Simulation summary

crystal, symmetry, system, measured, functional, remark, theoretical band gap [eV]
BiLaO2Te, I4mm, "(100) surface plane, 4.0 Å thick layer", -, HSE03, -, 2.11
AgMnSnTe3, P21/m, "(100) surface plane, 15.1 Å thick layer", -, HISS, -, 0.00
HfS2, R-3m, "2D slab, 1L", bulk HfS2 (P-3m1): band gap 1.9 eV, HSE06+D3, -, 2.11
O2Zn, Pa-3, "(110) surface plane, 3.4 Å thick layer", "O2Zn (Pa-3): band gap 4.5 eV (nanostructure, optical measurement)", DFT (PBEsol), -, 1.59
CoSiZr, Cmcm, -, -, HSE06 hybrid DFT, -, 0.00
CoMnS3, P21/m, "(010) surface, 8.2 Å film", -, HSE06 hybrid DFT, -, 0.00
CdZn4O5, I-4, "(100) surface, 7.3 Å film", -, DFT (PBEsol), -, 0.92
V3Ru3Ga2, R3m, "(11-20) surface, 6.3 Å film", -, r2SCAN meta-GGA, -, 0.00
Ca5Mg, P4/mmm, "(110) surface plane, 5.6 Å thick layer", -, DFT-LDA, -, 0.00
OSSi2Sr6, C2/m, -, -, HSE06 hybrid DFT, -, 1.10
NaCdAs, Pnma, "(010) surface, 8.9 Å film", -, HSE06 hybrid DFT, -, 0.68
α-O4TeV, P21/c, "(001) surface plane, 6.0 Å thick layer", -, optPBE-vdW, -, 0.60
CrPt5, Cmmm, -, -, HSE06 hybrid DFT, -, 0.00
SnAu2F8, P-1, "sheet, 1 layer", -, vdW-DF-cx, -, 1.63
Li2O3Si, Cmc21, -, -, HSE06@PBE, -, 7.16
BrClITi, P21/m, -, -, HSE06+D3(BJ), doubtful: the cell's symmetry or starting geometry may have kept it from a lower structure, 0.00
Hf3Mo2Pd, Cmmm, "(010) surface plane, 20.6 Å thick layer", -, HISS, -, 0.00
Ir2Ni, Immm, "(010) surface, 12.9 Å film", -, r2SCAN meta-GGA, -, 0.00
Nb8TaTi2, C2/m, "(110) surface plane, 8.6 Å thick layer", -, HISS, -, 0.00
IrSrZn2, R-3m, "(11-20) surface plane, 8.6 Å thick layer", -, HSE03, -, 0.00
BiSb3S3Te3, Pm, -, -, HISS+SOC, -, 0.30
In2CuGa, P4/mmm, -, -, r2SCAN meta-GGA, -, 0.00
ordered Ta0.5Nb2.5W, I4/mmm, "(100) surface plane, 11.4 Å thick layer", -, HISS, -, 0.00
Ta2RuRhGaAl, Amm2, -, -, HISS, -, 0.00